DFT results

rVV10 predicts that NiAs-type PbPt has an E_form of -0.21 eV per atom. As measured, PbPt (P63/mmc) has a formation enthalpy of -69 kJ/mol, or -0.36 eV per atom (give or take 0.034, by direct synthesis calorimetry).
r²SCAN0 gives S11Ta2Tl4 (P-1, #2) a theoretical minimum direct band gap of 3.22 eV.